| Formula | Symmetry | Case | Method | Remark | Result | experimental value |
|---|---|---|---|---|---|---|
| GeSnO₂ | P2₁/m, monoclinic | P = 9 GPa | DFT-LDA | - | mean density of states in a window of roughly ±0.2 eV centred on EF 0.057 states/eV per atom | - |
| Nb2ZrO6 | Immm | -1.5% biaxial strain in the (001) plane | DFT (PBE) | - | mean density of states in a window of roughly ±0.2 eV centred on EF 0.992 states/eV per atom; mean in-plane stress (negative in compression) -5.786 GPa | - |
| GeSi₂O₆ | C2, monoclinic | +3% (001) biaxial strain, out-of-plane dimension fixed | DFT (PBEsol) | doubtful | hole effective mass (harmonic mean over directions) 3.528 m0 | - |
| GaTlSe₂ | I222, orthorhombic | +3% axial strain in the [010] direction | DFT (PBE) | - | cell volume per atom 27.9 Å³ per atom | unstrained GaTlSe2 (I4/mcm): volume 26.01 Å³/atom (diffraction) |
| Co₄Mn₂GeSb | R-3m, rhombohedral | -3% (0001) biaxial strain, out-of-plane dimension fixed | DFT (PBEsol) | - | magnetic moment 1.27 Bohr magnetons per atom | - |
| GaMg₂AgS₄ | Pmn2₁, orthorhombic | - | SevenNet-l3i5 (machine-learned potential) | without LO-TO splitting | maximum zone-center phonon frequency (no LO-TO splitting) 352 cm⁻¹ | - |
| CrY₂SbO₇ | Imma, orthorhombic | - | r2SCAN meta-GGA | - | magnetic moment 0.27 Bohr magnetons per atom | CrY2SbO7 (pyrochlore, Cr/Sb disordered, Fd-3m): saturation moment per atom 0.2355 μB (powder, in a saturating field, SQUID magnetometry) |
| AlGa₂N₃ | Immm, orthorhombic | -1% axial strain in the [001] direction | optB88-vdW | - | electron effective mass m* 0.29 m0 | - |
| SnZr₂SiO₈ | Pmmm, orthorhombic | - | r2SCAN meta-GGA | doubtful | ΔEf -2.88 eV atom⁻¹ | - |
| GaSc₄YN₆ | Cmmm, orthorhombic | -0.8% (010) biaxial strain | DFT (PBEsol) | - | cell volume per atom 11.4 Å³ per atom | - |
| AlGa₃P₂As₂ | Cm, monoclinic | -1.5% axial strain in the [001] direction | DFT (PBE) | doubtful | εs 13.5 | - |
| fcc Co | - | +0.5% (110) biaxial strain | DFT (PBE) | - | magnetic moment 1.63 Bohr magnetons per atom | unstrained Co (fcc, Fm-3m): saturation moment per atom 1.7 μB (approximate value) |
| TiWO₄ | Cmmm, orthorhombic | -1.5% (001) biaxial strain | DFT (PBE) | - | cell volume per atom 10.9 Å³ per atom | - |
| SnGaFe₂Pr | I4mm, tetragonal | - | DFT-LDA | - | cell volume per atom 17.9 Å³ per atom | - |
| ZnHgSe₂ | P3m1, trigonal | +1.6% (0001) biaxial strain, out-of-plane dimension fixed | DFT (PBE) | - | strain energy 3.869 meV atom⁻¹; mean in-plane stress (negative in compression) 1.581 GPa | - |
| K6SiTe | Pmmm | - | DFT (PBEsol) | - | ΔEf -0.18 eV atom⁻¹ | - |
| Zr₄HfN₅ | R-3m, rhombohedral | -1% (0001) biaxial strain | DFT (PBE) | - | length of lattice vector a 3.209 Å; unit cell dimension c 40.05 Å; mass per unit volume 8.555 g/cm^3; mean distance to the closest neighbouring atom 2.271 Å; shortest Zr nearest-neighbour distance 2.279 Å; distance from zirconium to the furthest atom in its first coordination sphere 2.320 Å | - |
| Sn₂SSe₃ | P-3m1, trigonal | - | r²SCAN+D3(BJ) | - | mean density of states in a window of roughly ±0.4 eV centred on EF 0.294 states/eV per atom | - |
| InGa3O6 | R3 | - | HSE06@PBE | - | calculated VBM–CBM gap 3.78 eV | (In0.25Ga0.75)2O3 (alloy): band gap 4.55 eV (film) |
| willemite-II Si₃N₄ | - | - | rSCAN | - | calculated VBM–CBM gap 4.72 eV | Si3N4 (amorphous): band gap 5.0 eV (298 K) |
| SI | Aea2 | - | rev-vdW-DF2 | - | cell volume per atom 31.6 Å³ per atom | - |
| MoReP2 | P-3m1 | on the lattice of MoHfP2 | PBE+SOC | - | mean density of states in a window of roughly ±0.2 eV centred on EF 0.710 states/eV per atom | - |
| rock-salt CaS | Fm-3m | -0.75% biaxial strain in the (001) plane | DFT (PBE) | doubtful | electron effective mass m* 0.42 m0 | - |
| ZnCdSSe | Pmm2, orthorhombic | - | DFT (PBEsol) | - | bulk modulus B 63 GPa | - |
| BiSrO₂Br | Cmcm, orthorhombic | - | DFT (PBEsol) | - | elastic-constant Debye temperature TD 220.1 K | - |
| Ti₂ZrPb₃O₉ | P4mm, tetragonal | +2.4% (100) biaxial strain | HSE06 hybrid DFT | - | calculated minimum vertical band gap 3.805 eV | - |
| Hg₃SeTe₂ | P3m1, trigonal | - | r²SCAN+rVV10 | - | cell volume per atom 33.0 Å³ per atom | - |
| Zn₂Cu₅Mn₆ | I-42m, tetragonal | - | DFT (PBE) | - | ΔEf 0.17 eV atom⁻¹ | - |
| NiPdPtFe | Pmmm, orthorhombic | - | PET-OMat-S (machine-learned potential) | - | ΔEf -0.15 eV atom⁻¹ | - |
| GaS | R3m, rhombohedral | - | PBE+D3(BJ) | without LO-TO splitting | maximum zone-center phonon frequency (no LO-TO splitting) 368 cm⁻¹ | GaS (3-layer polytype, R3m): highest zone-centre phonon 358.7 cm⁻¹ (nanostructure, Raman) |
| α-NiS | - | +3.6% (0001) biaxial strain, out-of-plane dimension fixed | DFT (PBE) | - | mean density of states in a window of roughly ±0.2 eV centred on EF 0.762 states/eV per atom; average electron speed at the Fermi level 3.124 10⁵ m/s; strain energy 30.88 meV atom⁻¹; mean in-plane stress (negative in compression) 9.425 GPa | - |
| AlGa₃In₂As₆ | P3m1, trigonal | +0.5% (0001) biaxial strain | DFT (PBEsol) | - | calculated VBM–CBM gap 0.00 eV | - |